Crystal; Symmetry; System; Method; Remark; Result; expt.
Gd2Zr2O7; Cc; -; HSE06; -; theoretical smallest direct gap 5.71 eV; -
SiC; Pbam; -; r2SCAN, without spin-orbit coupling, over all directions; -; electron effective mass m* 0.49 m_e; SiC (phase not stated): electron mass = 0.6 m_e (mean value)
ordered Hg₀.₅Cd₀.₅In₂Se₄; F4̄3m; point defect V_In×, In-rich; r2SCAN+rVV10; -; defect formation enthalpy ΔH_f 4.14 eV; -
NaIn2Ga; Pnma; -; r2SCAN+rVV10; -; theoretical band gap 0.00 eV; -
GaTe; Cmc2₁; -; r2SCAN+D4; -; "G 14 GPa; Young's modulus 34 GPa"; -
Ca₉W₂O₉; P4/nmm; -; r2SCAN; -; "G 83 GPa; Young's modulus 206 GPa"; -
ordered Na₀.₅Li₃.₅V₄B₉F; P3m1; -; r2SCAN; -; formation energy from the elements -0.87 eV per atom; -
RuTeSe; P2₁3; -; r2SCAN+rVV10; -; "D_calc 8.61 g/cm3; ΔE vs. competing phases 12 meV per atom; E_coh 4.44 eV per atom"; -
LiCdAl₃As₄(211); P4̄3m; -; r2SCAN; perhaps lowered by a distortion; surface energy σ 0.85 J m-2; -
NaLiCdGeS₄; Pc; -; HSE06+D3; -; formation energy from the elements -0.94 eV per atom; -
Ba3In2O6; I4/mmm; -; r2SCAN; -; theoretical band gap 1.36 eV; band gap = 2.8 eV (tetragonal, powder)
inverse trirutile Cr₂WO₆; P4₂/mnm; -; r2SCAN+U; -; formation energy from the elements -2.32 eV per atom; -
B₃Se₂S; C2/m; -; HSE06; -; theoretical band gap 3.46 eV; -
Cs4ZrTiAs4; I222; -; r2SCAN; -; formation energy from the elements -0.86 eV per atom; -
Cu(BF₄)F₂; C2/m; -; r2SCAN+rVV10; -; "G 18 GPa; Young's modulus 46 GPa"; -
Ni4TaW3O16; P2; -; r2SCAN; -; average volume per atom 10.5 Å^3/atom; -
PdAgAu(015); Imm2; -; r2SCAN; -; surface energy σ 1.21 J m-2; -
CsRb₂As₂Cl₉; P3̄m1; point defect S_Cl; the study of a defect (r2SCAN+rVV10, against HSE06's band edges); -; defect formation energy at mid-gap under the most favorable growth conditions 0.04 eV; -
Ba₂₄Co₇O₃₆(CO₄); P4̄m2; -; r2SCAN+U; -; "G 37 GPa; Young's modulus 95 GPa"; -
ScInAl2O6; P21/m; (12-1) surface; r2SCAN; -; surface energy σ 1.54 J m-2; -
Sb₄Si₃O₁₂; I4̄3d; -; r2SCAN; -; "D_calc 4.61 g/cm3; ΔE vs. competing phases 7 meV per atom; E_coh 5.20 eV per atom"; -
VO₂Cl; P4/n; -; HSE06; -; theoretical smallest direct gap 2.85 eV; -
L10 NiPt; P4/mmm; -; r2SCAN; -; formation energy from the elements -0.13 eV per atom; Pt0.5Ni0.5 (alloy, Fm-3m): formation enthalpy = -9.264 kJ/mol (298 K, solid solution, from solid Pt and Ni)
CuIn₂AsS₂; I4̄m2; -; PET-MAD corrected by r2SCAN, by classical dynamics; an upper limit; log Cu tracer diffusivity (or upper bound) in the defect-free crystal at 600 K -8.20 log₁₀ of cm²/s; -